Simulation summary

MoTaZrSi6 (P2) was studied in DFT-PBEsol, where its computed E_g equals 0.00 eV.

CuAgBr2 (R3m) was studied in DFT-PBE, where its directionally averaged hole effective mass (harmonic mean) equals 0.517 mₑ.

Cu2ScGaO4 (P-3m1) was studied in DFT-PBE, where its conduction-band effective mass equals 0.46 mₑ.

NiAu2Fe (P4/mmm) was studied in DFT-PBE (remark: not the ground state), where its formation energy equals 0.14 eV per atom.

LuSc2AlN4 (I-4m2) was studied in DFT-r2SCAN, where its volume equals 11.3 Å^3/atom.

Within MACE-MPA-0 (machine-learned potential), Sn3Au (I4/mmm) (remark: without LO-TO splitting) is found to have a highest phonon wavenumber at q = 0 (without LO–TO splitting) of 107 cm^-1.

Within LAK, GeSiC2 (P3m1) (P3m1 configuration, 12% heteroatomic pairs) (remark: doubtful: it includes the strain energy of another functional's geometry) is found to have an E_rel (reference: P3m1 ordering, 25% unlike pairs) of 1.273 meV/atom.

Within DFT (LDA), CdZnS2 (P-6m2) (started as Amm2) is found to have a volume of 21.1 Å^3/atom.

InB2AlP4 (Amm2) was studied in DFT-PBEsol, where its d_max from B to its first coordination shell equals 2.083 Å.

Within PBEsol+D3(BJ), AlGa5N6 (R3) (+1% strain along the [0001] axis, no transverse cell relaxation) is found to have a conduction-band effective mass of 0.19 mₑ.

NbAs (I41md) was studied in DFT-PBEsol, where its c44 equals 81.10 GPa, its isotropic Poisson ratio (VRH) equals 0.280, its polycrystalline P-wave velocity equals 6.077 km s⁻¹, its aggregate shear-wave velocity V_S equals 3.362 km s⁻¹ and its θ_D from the mean sound velocity equals 432.3 K. In the lab, it shows a Debye temperature of 450 K (Weyl semimetal phase, single crystal, calorimetric, thermal relaxation calorimetry).

ZrSiC2 (P63mc) was studied in DFT-PBEsol, where its bulk elastic modulus equals 166 GPa.